Simulation summary

We ran r2SCAN+U+rVV10 on RbTlCo2Br6 in C2/c and found that its volume is 33 Å³/atom. When hexagonal PdPtAg2 in No. 194 is calculated with r²SCAN, the volume is 16 Å³/atom. We ran r²SCAN on trigonal TiMo3Fe8 in No. 156 and found that its volume is 13 Å³/atom. We ran r²SCAN on tetragonal MnHf4N5 in No. 87 and found that its volume is 11 Å³/atom. When monoclinic TiW4 in No. 12 is calculated with r²SCAN, the volume is 16 Å³/atom. We ran r2SCAN+rVV10 on Cr3Nb5Se20 in P1 and found that its volume is 22 Å³/atom. We ran r2SCAN+rVV10 on PbIn2Br2Cl2 in C2/m and found that its volume is 33 Å³/atom. When monoclinic CaLa2ZrAs4 in No. 10 is calculated with r2SCAN+rVV10, the volume is 26 Å³/atom. We ran r2SCAN+U on orthorhombic CuNi3O6 in No. 65 and found that its volume is 9 Å³/atom. We ran r²SCAN on orthorhombic Sr2RhPtGa4 in No. 38 and found that its volume is 22 Å³/atom. We ran r²SCAN on tetragonal SrPd4As3 in No. 123 and found that its volume is 19 Å³/atom. When cubic PtGeSe in No. 198 is calculated with r²SCAN, the volume is 19 Å³/atom. Experiment gives PtGeSe (Pca21) a volume of 18.24 Å³/atom (diffraction). When hexagonal MgTa2N3 in No. 193 is calculated with r²SCAN, the volume is 10 Å³/atom. We ran r2SCAN+rVV10 on KGaBr4 in R3c and found that its volume is 33 Å³/atom. When trigonal LaMgRh2Ga2 in No. 164 is calculated with r²SCAN, the volume is 19 Å³/atom. We ran r²SCAN on Ca2AgSn2 in C2/m and found that its volume is 27 Å³/atom. When Li2Ba2TcO6 in R-3m is calculated with r²SCAN, the volume is 13 Å³/atom. We ran r²SCAN on rhombohedral Na4ZnU3N8 in No. 166 and found that its volume is 14 Å³/atom. When monoclinic NdSe2 in No. 14 is calculated with r2SCAN+rVV10, the volume is 25 Å³/atom. We ran r2SCAN+rVV10 on trigonal Rb3AgMg2Br9 in No. 164 and found that its volume is 30 Å³/atom. When TlNiInBr6 in P312 is calculated with r2SCAN+U+rVV10, the volume is 32 Å³/atom. We ran r2SCAN+U on orthorhombic RbFePaO4 in No. 74 and found that its volume is 17 Å³/atom. We ran r²SCAN on orthorhombic La3RuAu in No. 62 and found that its volume is 29 Å³/atom. We ran r²SCAN on orthorhombic CaCu5Ga7 in No. 44 and found that its volume is 15 Å³/atom.